DFT results

Rb₂CdSnTe₄ in #121 by r²SCAN → crystal density 5.060 g/cm3, mean nearest-neighbor separation 3.036 Å, a-axis lattice constant 8.952 Å, cell parameter along the c axis 7.474 Å, mean Sn-site bond distance (CN = 4) 2.784 Å
LaCN₂Cl in #11, -3.6% biaxial strain in the (001) plane by GGA-PBEsol → V/N 14.9 Å3/atom [experiment: unstrained LaCN2Cl (P21/m): volume = 15.92 Å³/atom (diffraction)]
Nb3CrAl2C2 in P3m1 by MS0 → V/N 13.6 Å3/atom
ScP in #187, +1.5% uniaxial strain along [11-20] by rSCAN → N(E) within ~0.2 eV of EF 0.114 states/eV per atom
Ge₂Sb₄SeTe₇ in #6, +3.38% shear strain between [010] and [001] by r²SCAN+rVV10 → E_strained − E_unstrained 1.839 meV per atom, τ 0.552 GPa
Sc₂CI₂ in #164, -1% biaxial strain in the (0001) plane by HSE06+D3 → computed lowest direct bandgap 1.915 eV, E_strained − E_unstrained 2.843 meV per atom, average in-plane stress (tensile positive) -1.939 GPa
LiHfPtGa in F-43m by RPA@r²SCAN → enthalpy of formation -0.85 eV atom⁻¹
TaNb₂Mo₈ in #12, -1% biaxial strain in the (001) plane by HISS+SOC → N(E) within ~0.4 eV of EF 0.374 states/eV per atom
CoRh₄ in #87 by GGA-PBEsol → bulk modulus B0 271 GPa
Fe₅Sn₂Si in #65, -1.5% uniaxial strain along [010] by r²SCAN (remark: not the ground state; doubtful: it relaxed to a cell whose proportions differ from the given one's by over 8%) → V/N 14.1 Å3/atom
Ba₂CuAgSb₂ in #187 by HSE06 → V/N 30.8 Å3/atom
KBa₂BiO₅ in #71 by HSE06 → V/N 18.7 Å3/atom
ZrNbGa4 in P6/mmm by GGA-PBEsol → enthalpy of formation -0.30 eV atom⁻¹
Pt3S2Se2Te2 in P3m1, +1.5% uniaxial strain along [11-20] by LDA → N(E) within ~0.2 eV of EF 0.277 states/eV per atom
Hf₄AlC₃ in #194 by HSE06 → N(E) within ~0.4 eV of EF 0.171 states/eV per atom
ThSnS₃ in #11 by HSE06 → V/N 25.1 Å3/atom
YbIn in Pm-3m by HSE06 → V/N 28.7 Å3/atom [experiment: volume = 27.60 Å³/atom (diffraction)]
Ba₃CaW₂O₆F₈ in #1 by HSE06 → computed lowest direct bandgap 5.377 eV
Cd4ZnGaN2 in P-6m2, on the lattice of Co4ZnGaN2 by GGA-PBEsol → bulk modulus B0 605 GPa
Nb₉AsO₂₅ in #85, +1.5% uniaxial strain along [110] by HSE06 → computed lowest direct bandgap 3.877 eV, directionally averaged hole effective mass (harmonic mean) 3.292 mₑ, E_strained − E_unstrained 2.018 meV per atom, uniaxial normal stress (compression negative) 3.180 GPa
Li7Cu in Cmmm by GGA-PBEsol (remark: doubtful) → N(E) within ~0.2 eV of EF 0.386 states/eV per atom
Sn₂GeTe₆ in #148 by LDA → computed bandgap energy 0.00 eV
Sn₄SeS₃Te₄ in #8 by r²SCAN+D3(BJ) → minimum first-shell distance around S 2.613 Å, distance from S to its farthest first-shell neighbor 2.659 Å
MgAu₂In in #225 by PET-OMat-S (machine-learned potential) → V/N 19.3 Å3/atom
Sr₂CrTaO₆ in #127 by LDA+U (remark: not the ground state) → net magnetic moment μ 0.30 μB per atom
Ir₃CuN in #221 by r²SCAN → ν_VRH 0.365, longitudinal sound speed in the polycrystalline material 4.831 km/s, transverse wave speed cT in a polycrystalline solid 2.228 km/s, elastic-constant Debye temperature TD 318.1 K
CoPd₂Zn in #99 by PBEsol+DMFT → long-time d-shell moment in the paramagnet (maximum over sites) 1.521 Bohr magnetons, instantaneous d-shell moment (maximum over sites) 1.795 Bohr magnetons, QP mass enhancement 6.567
VSn₂S₆ in #12 by MS-PBEl (remark: doubtful: it includes the strain energy of another functional's geometry) → enthalpy of formation -0.44 eV atom⁻¹
ordered Sn₀.₁Ge₀.₁Si₀.₈ in #44 by GFN1-xTB (tight binding) → bulk modulus B0 81 GPa
ordered Mg₀.₅Cd₀.₅Cl in #12 by vdW-DF-C09 → computed bandgap energy 0.26 eV
AgCuGa₂Te₃Se in #1, P1 order with 67% unlike pairs by HSE06 → computed bandgap energy 1.21 eV
Hf6ZrTiO2 in P4/mmm by GGA-PBEsol → V/N 17.4 Å3/atom